| Compound | Space group | System | Functional | Remark | Result | experimental value |
|---|---|---|---|---|---|---|
| BaSrSb4 | No. 6 | (1+1) SL | PBEsol | - | E_f -0.73 eV atom⁻¹ | - |
| Ag2SnAs2 | No. 164 | - | r2SCAN | - | E_f 0.09 eV atom⁻¹ | - |
| Y2Hf4C3N3 | No. 10 | (1+1) SL | r2SCAN | - | volumetric mass density 10.36 g/cm^3; avg. NN distance rNN 2.303 angstrom; cell parameter a 5.721 angstrom; lattice parameter b 3.308 angstrom; cell length c 8.215 angstrom; cell angle beta (conventional cell) 90.10 ° | - |
| Zn2VSe4 | No. 82 | - | PBEsol | - | density of states within about 0.4 eV of the Fermi energy 0.317 states/eV per atom; spin polarization P close to the Fermi level 92.12 %; maximum atom-resolved spin moment 1.064 μ_B | - |
| NbTaCo3Ag | No. 160 | - | HSE06 | - | cell volume per atom 13.7 Å3/atom | - |
| Mg2SnSiN4 | No. 6 | (2+2) SL | PBEsol | - | me* 0.23 m_e | - |
| FeNiZn4CdAg | No. 47 | (1+1) SL | LDA | - | density of states within about 0.4 eV of the Fermi energy 0.562 states/eV per atom; spin polarization P close to the Fermi level -29.17 %; maximum atom-resolved spin moment 2.038 μ_B | - |
| CaPbCu4O6 | No. 25 | (1+1) SL | PBEsol | - | incompressibility 70 GPa | - |
| Ir3Ni2 | No. 166 | - | PBEsol+DMFT | - | maximum dynamically screened moment of a d shell in the paramagnetic state 0.189 μ_B; largest instantaneous d-shell moment m_inst 1.053 μ_B; quasiparticle mass enhancement 1.373 | - |
| RbTlK2Cd2O4 | No. 99 | (1+1) SL | SevenNet-l3i5+D3(BJ) (machine-learned potential) | - | E_f -1.00 eV atom⁻¹ | - |
| Nb2Ru3Ge2 | No. 160 | - | PET-OMat-S (machine-learned potential) | - | E_f -0.34 eV atom⁻¹ | - |
| cubic inverse perovskite Ca3GeO | - | - | HSE12s | - | calculated band gap 0.52 eV | Ca3GeO (Imma): band gap = 0.8 eV (powder, diffuse reflectance) |
| CdHgTe2 | P4/mmm | 1 + 1 superlattice | r2SCAN | - | density of states within about 0.4 eV of the Fermi energy 0.423 states/eV per atom | - |
| Pt2Pd2SiGe | No. 99 | (1+1) SL | sX-LDA | - | density of states within about 0.4 eV of the Fermi energy 0.154 states/eV per atom | - |
| Ag4Pb2Se3S3 | No. 8 | (1+1) SL | MACE-MPA-0 (machine-learned potential) | - | incompressibility 45 GPa | - |
| MgHfZrIn | Pmma | 1 + 1 superlattice | MVS | - | density of states within about 0.4 eV of the Fermi energy 0.777 states/eV per atom | - |
| Li2TiCrSe4 | No. 10 | - | PBEsol | - | density of states within about 0.4 eV of the Fermi energy 0.470 states/eV per atom; spin polarization P close to the Fermi level 48.71 %; maximum atom-resolved spin moment 2.873 μ_B | - |
| TiVB2 | No. 38 | (3+3) SL | r2SCAN | - | E_f -0.87 eV atom⁻¹ | - |
| LaFePdSb2 | P4/nmm | - | r2SCAN | - | cell volume per atom 21.2 Å3/atom | - |
| YLu | No. 187 | (1+1) SL | PBEsol | - | E_f 0.02 eV atom⁻¹ | - |
| Mn2Fe4SnSi | No. 129 | (2+2) SL | r2SCAN | doubtful: it includes the strain energy of another functional's geometry | E_f 0.11 eV atom⁻¹ | - |
| HfZrTi2Ir2 | No. 51 | (2+2) SL | r2SCAN | - | density of states within about 0.4 eV of the Fermi energy 0.690 states/eV per atom | - |
| Sc2Ru3Co | No. 166 | - | r2SCAN | - | magnetic moment per atom 0.15 μ_B/atom | - |
| PbZnSe2 | - | nanosheet | rev-vdW-DF2 | - | E_f -0.33 eV atom⁻¹ | - |
| Mg4CoCu3 | P4/mmm | - | r2SCAN-L | - | magnetic moment per atom 0.14 μ_B/atom | - |
| ZrTiS2 | No. 59 | (2+2) SL | r2SCAN | - | density of states within about 0.4 eV of the Fermi energy 0.511 states/eV per atom | - |
| Zr3Ta3AlIr | R3 | 1 + 1 superlattice | HSE03 | - | density of states within about 0.4 eV of the Fermi energy 0.539 states/eV per atom | - |
| TaTi | No. 187 | (3+3) SL | vdW-DF-C09 | - | density of states within about 0.4 eV of the Fermi energy 1.347 states/eV per atom | - |
| WMoRh2 | P4/mmm | - | r2SCAN | - | density of states within about 0.4 eV of the Fermi energy 0.552 states/eV per atom | - |
| Ni2Zn2Ge | No. 164 | - | r2SCAN | - | density of states within about 0.4 eV of the Fermi energy 0.442 states/eV per atom | - |
| Ca2PdIrIn | No. 47 | (1+1) SL | PET-OMAD-S (machine-learned potential) | - | cell volume per atom 22.0 Å3/atom | - |
| LuNi2Sb | No. 194 | - | PBEsol | - | density of states within about 0.4 eV of the Fermi energy 0.594 states/eV per atom | - |